Experiment gives BN (hexagonal (layered), P63/mmc) a smallest direct gap of 6.42 eV (film, 300 K, photocurrent excitation spectroscopy). We ran GGA-PBEsol on w-boron nitride (+1% equibiaxial strain in (10-10)) and found that its calculated minimum direct band gap is 8.101 eV.

Experiment gives unstrained CaSe (Fm-3m) a smallest direct gap of 4.9 eV (at an unstated temperature). We ran WC on rock-salt calcium selenide (uniaxial strain ∥ [001]: +1%) and found that its calculated minimum direct band gap is 2.833 eV.

When Li2ZrN2 (P-3m1) (-1% uniaxial strain along [11-20]) is calculated with GGA-PBEsol, the calculated minimum direct band gap is 2.281 eV.

In the lab, unstrained CdTe (zinc blende, F-43m) shows a band gap of 1.5 eV. We ran PBEsol+D3 on zinc-blende CdTe (F-43m) (-1% biaxial strain in the (110) plane) and found that its calculated minimum direct band gap is 0.589 eV.

Experimentally, AlN (adamantine, P63mc) at ambient pressure has a band gap of 6.2 eV (300 K). We ran GGA-PBE on aluminum nitride (AlN) (under 10 GPa) and found that its calculated minimum direct band gap is 4.576 eV.

We ran GW (G0W0 from PBE) on TiSiO4 (I-4m2) (+2.4% uniaxial strain along [110]) and found that its calculated minimum direct band gap is 4.268 eV.

Measurements on unstrained ZnO (zinc blende, F-43m) find a band gap of 3.27 eV. We ran HSE06@PBE on zinc oxide (ZnO) (F-43m, #216) (ε_biax = +3% in the (111) plane, all other strains zero) and found that its calculated minimum direct band gap is 2.266 eV.

When fluorite-type mercuric fluoride is calculated with HSE06@PBE, the calculated minimum direct band gap is 2.969 eV.

Measurements on unstrained ZnS (2H, P63mc) find a band gap of 3.91 eV (2 K, gap at Gamma). We ran GGA-PBEsol on wurtzite zinc sulphide (uniaxial strain ∥ [0001]: -3%) and found that its calculated minimum direct band gap is 2.224 eV.

Measurements on unstrained MgSe (zinc blende, F-43m) find a band gap of 4.05 eV (300 K). When NaCl-type magnesium selenide (uniaxial strain ∥ [110]: +3%) is calculated with GGA-PBEsol, the calculated minimum direct band gap is 2.179 eV.

When unstrained LiCl (rock salt, Fm-3m) is measured, the band gap is 9.4 eV (mostly low-temperature values). When rock-salt lithium chloride (+3% equibiaxial strain in (110)) is calculated with HSE06@PBE, the calculated minimum direct band gap is 7.354 eV.

When BAs (F-43m) is measured, the smallest direct gap is 4.12 eV (zinc blende, 300 K, spectroscopic ellipsometry). We ran WC on cubic BAs (F-43m) and found that its calculated minimum direct band gap is 3.260 eV.